Task: estimate the r2SCAN+D3 result for LiSrBi (Pnma).
Answer: calculated density 5.94 g/cm³ and energy relative to the most stable decomposition products -93 meV/atom

Q: What does r2SCAN+rVV10 give for Ni$_8$GaSi (P4/m)?
A: The mean atomic volume is 11 Å^3/atom.

Q: What does r2SCAN+rVV10 give for LiAlSeCl$_2$ (Cc)?
A: The net spin moment is 0.0 Bohr magnetons per atom.

Q: What does r2SCAN+rVV10 give for CsNbTe3 (C2221) (no spin)?
A: The mean atomic volume is 35 Å^3/atom.

Q: What does DFT (r2SCAN) give for NbMoB (Cmcm)?
A: The formation energy from the elements is -0.6 eV per atom.

Task: estimate the r2SCAN linear response result for AgTi(PO$_4$)$_2$ (C2/m).
Answer: Curie-Weiss temperature from linear response -34 K

Task: estimate the r2SCAN+rVV10 result for BiSnO2Cl (I4mm).
Answer: formation energy from the elements -1.5 eV per atom

Q: What does r2SCAN+U give for Cr$_5$V$_3$O$_{16}$ (P1)?
A: The net spin moment is 0.5 Bohr magnetons per atom.

Q: What does r2SCAN+U give for Co$_3$F$_7$ (P-1)?
A: The calculated density is 4.07 g/cm³ and the energy relative to the most stable decomposition products is 65 meV/atom.

Task: estimate the DFT (r2SCAN) result for AcAgO$_3$ (Pm-3m).
Answer: calculated density 9.15 g/cm³, energy relative to the most stable decomposition products 155 meV/atom, cohesive energy 4.81 eV per atom and total density of states (TDOS) at E$_F$ 0.18 per eV per atom

Task: estimate the DFT (PBE) result for LiSbO$_3$ (Pnna).
Answer: net spin moment 0.0 Bohr magnetons per atom

In the lab, Co2SiO4 (Pnma) shows a density of 4.68 g/cm³.
Task: estimate the r2SCAN+U result for Co2SiO4 (Pmn21).
Answer: calculated density 3.89 g/cm³ and energy relative to the most stable decomposition products 17 meV/atom

Experiment gives LiPO3 (P21/c) a volume of 11.91 Å³/atom (diffraction).
Q: What does r2SCAN+D4 give for LiPO$_3$ (Pbcm)?
A: The mean atomic volume is 11 Å^3/atom.

Task: estimate the hybrid DFT (HSE06) result for NaLi$_3$(SO$_4$)$_2$ (C2).
Answer: theoretical direct gap E$_g$^dir 7.78 eV and calculated density 2.51 g/cm³

Q: What does DFT (r2SCAN) give for NaPdPt (Cmcm)?
A: The net spin moment is 0.0 Bohr magnetons per atom.

Q: What does r2SCAN+U give for Li$_2$NiMn$_2$TiO$_8$ (C2/m)?
A: The volume expansion upon Li insertion is 3.9 %, the average Li insertion potential vs. Li metal is 2.69 V, the mean binding energy of lithium atoms occupying interstitial voids is 2.69 eV per atom, the energy of the Li-filled structure relative to competing phases is 29 meV/atom and the mean potential for lithium intercalation is 2.69 V.

Q: What does DFT (r2SCAN) give for Li4EuP2 (R-3m, no. 166)?
A: The mean atomic volume is 17 Å^3/atom.

Task: estimate the DFT (PBE) result for TaGa$_3$ (I4/mmm).
Answer: theoretical band-gap energy 0.0 eV

Q: What does hybrid DFT (HSE06) give for Li$_2$SrGeS$_4$ (I-42m)?
A: The net spin moment is 0.0 Bohr magnetons per atom.

Task: estimate the DFT (PBE) result for Nb$_6$Rh (Cmmm).
Answer: mean atomic volume 18 Å^3/atom

Q: What does rev-vdW-DF2 give for KTl$_2$AuO$_2$ (Pnnm)?
A: The calculated density is 8.05 g/cm³ and the energy relative to the most stable decomposition products is 68 meV/atom.

Q: What does DFT (r2SCAN) give for NaInTeSe (P6$_3$/mmc)?
A: The mean atomic volume is 27 Å^3/atom.

Q: What does PBEsol+U+V (U and V by linear response) give for VMo$_3$O$_6$ (R3) (element: Mo)?
A: The maximum local magnetic moment (PBEsol+U+V) is 1.70 Bohr magnetons.

Q: What does DFT (r2SCAN) give for LiAuF$_4$ (C2/c)?
A: The formation energy from the elements is -1.9 eV per atom.